Experiment gives LuTaO4 (M'-type fergusonite, P2/a, P2/c) an electronic permittivity of 4.18 (ceramic, 300 K, infrared reflectivity fit). Calculations on LuTaO4 in P-4m2 with LDA yield a frequency of the lowest Γ-point optical mode (negative values denote imaginary frequencies) of -130.6 1/cm, a ⟨ε∞⟩ of 5.883, a direction-averaged n(0) of 2.425 and a linear birefringence (e-ray index minus o-ray index) of -0.269.
With PET-MAD-S 1.6 (machine-learned potential), we obtain for ordered AlAs₀.₅Sb₀.₅ in P4̄m2, #115 (+1% uniaxial strain parallel to [110]) a frequency of the lowest Γ-point optical mode (negative values denote imaginary frequencies) of 82.76 1/cm.
Calculations on wurtzite LiCl with PET-OMat-S (machine-learned potential) yield a frequency of the lowest Γ-point optical mode (negative values denote imaginary frequencies) of 75.45 1/cm.
With PET-OMAD-S (machine-learned potential), we obtain for ordered CdS₀.₁₂₅Se₀.₁₂₅Te₀.₇₅ in Pmm2, #25 a frequency of the lowest Γ-point optical mode (negative values denote imaginary frequencies) of 19.58 1/cm.
With MACE-MPA-0 (machine-learned potential), we obtain for a nanosheet of NbSe₂ (uniaxial strain of +1.5% in the sheet plane, transverse to the shortest primitive vector) a frequency of the lowest Γ-point optical mode (negative values denote imaginary frequencies) of 110.4 1/cm.
Calculations on Sn₂AlTaO₆ in P4/mmm, #123 with PBE yield a frequency of the lowest Γ-point optical mode (negative values denote imaginary frequencies) of -144.9 1/cm.
Calculations on a nanosheet of Ga₂SeTe₂ (at the lattice parameters of Sb₂SeTe₂) with PET-MAD-S 1.6 (machine-learned potential) yield a frequency of the lowest Γ-point optical mode (negative values denote imaginary frequencies) of -96.81 1/cm.
With MACE-MPA-0 (machine-learned potential), we obtain for Cs₂SnPbCl₆ in P4/mmm, #123 a frequency of the lowest Γ-point optical mode (negative values denote imaginary frequencies) of -84.68 1/cm.
With r2SCAN, we obtain for YLaAl2O6 in P-3m1 a frequency of the lowest Γ-point optical mode (negative values denote imaginary frequencies) of 104.7 1/cm.
With PBEsol, we obtain for TiSiC₂ in R3m, #160 (biaxially strained by -1.5% in the (0001) plane) a frequency of the lowest Γ-point optical mode (negative values denote imaginary frequencies) of 155.4 1/cm.
Calculations on Cd₂Ga₂O₅ in P3̄m1, #164 (under an applied pressure of 4 GPa) with rev-vdW-DF2 yield a frequency of the lowest Γ-point optical mode (negative values denote imaginary frequencies) of 47.48 1/cm.
With SevenNet-0+D3(BJ) (machine-learned potential), we obtain for LiBiO₃ in R3̄, #148 (at the lattice parameters of LiNbO₃) a frequency of the lowest Γ-point optical mode (negative values denote imaginary frequencies) of 93.24 1/cm.